* CsRbLa2O4 (P-6m2), neutral O vacancy (site 1 of 2), 32-atom cell: DD-r²SCANH calculated largest energy gap near the Fermi level 3.831 eV, calculated energy gap between occupied and unoccupied states 1.329 eV, cell spin magnetic moment 0.000 μB, largest single-site spin moment (m_max) 0.001 μB
* MoO3 (#52), neutral F interstitial, 32-atom cell: HSE06 calculated largest energy gap near the Fermi level 2.267 eV, calculated energy gap between occupied and unoccupied states 0.000 eV; vs experimental value: undoped MoO3 (Pnma): band gap = 2.9 eV
* B5N4P (#82), N-site C, 1 in 16: GFN1-xTB (tight binding) calculated largest energy gap near the Fermi level 5.621 eV, calculated energy gap between occupied and unoccupied states 0.000 eV
* Ni2SiO4 (#227), O-site C, 12.5% C: DD-PBE0 calculated largest energy gap near the Fermi level 1.228 eV, calculated energy gap between occupied and unoccupied states 1.228 eV, cell spin magnetic moment 6 μB, largest single-site spin moment (m_max) 1.675 μB
* hexagonal BaTiO3 (P63/mmc), Zr substituting for Ti (site 1 of 2), 1 in 6: DD-PBE0 calculated largest energy gap near the Fermi level 3.554 eV, calculated energy gap between occupied and unoccupied states 3.554 eV; vs experimental value: undoped BaTiO3 (tetragonal, P4mm): band gap = 3.26 eV (298 K)
* ilmenite-type ZnGeO3, Ge-site Te, 1 in 8: HSE06 calculated largest energy gap near the Fermi level 2.481 eV, calculated energy gap between occupied and unoccupied states 2.481 eV
* KNaZn3O4 (#8): LC-ωPBE calculated largest energy gap near the Fermi level 8.165 eV, calculated energy gap between occupied and unoccupied states 8.165 eV
* Mg4CdZnO6 (C2/m), neutral Mg vacancy (site 1 of 2), 24-atom cell: DD-PBE0 (remark: doubtful: a hybrid seldom loses a moment, so this one has probably kept a false state from its start) calculated largest energy gap near the Fermi level 3.005 eV, cell spin magnetic moment 0.000 μB, largest single-site spin moment (m_max) 0.579 μB
* Cd2Hg2Se3Te (#1): HSE06 calculated largest energy gap near the Fermi level 0.411 eV, calculated energy gap between occupied and unoccupied states 0.411 eV
* wurtzite-derived ZnSiN2: B3PW91 calculated largest energy gap near the Fermi level 5.178 eV, calculated energy gap between occupied and unoccupied states 5.178 eV
* MgCdZnSe3 (Cm), neutral Mg vacancy, 36-atom cell: r²SCAN+D4 (remark: doubtful: the moment doesn't fit the electron count, so bands are partly filled on this k-mesh) calculated largest energy gap near the Fermi level 1.742 eV, calculated energy gap between occupied and unoccupied states 0.000 eV
* GaPOS3 (P1): PBEsol+D3 calculated largest energy gap near the Fermi level 2.868 eV, calculated energy gap between occupied and unoccupied states 2.868 eV
* chalcopyrite CdGeP2, Ge-site Au, 1 in 10: HSE06 calculated largest energy gap near the Fermi level 1.120 eV, calculated energy gap between occupied and unoccupied states 0.000 eV; vs experimental value: undoped CdGeP2 (chalcopyrite, I-42d): band gap = 1.72 eV
* Mg2SiO4 (#227): RS-DDH calculated largest energy gap near the Fermi level 8.503 eV, calculated energy gap between occupied and unoccupied states 8.503 eV; vs experimental value: Mg2SiO4 (forsterite, Pnma): optical gap = 7.5 eV (single crystal, onset of absorption, possibly excitonic, band gap may be higher, optical transmission)
* K2Sb2SeTe3 (#1): r2SCAN calculated largest energy gap near the Fermi level 1.216 eV, calculated energy gap between occupied and unoccupied states 1.216 eV
* Zn3Ta2O8 (#15), Zn-site Ge (site 1 of 2), 1 in 6: r2SCAN calculated largest energy gap near the Fermi level 2.890 eV, calculated energy gap between occupied and unoccupied states 2.890 eV; vs experimental value: undoped Zn3Ta2O8 (C2/c): band gap = 4.5 eV (powder, UV-Vis diffuse reflectance)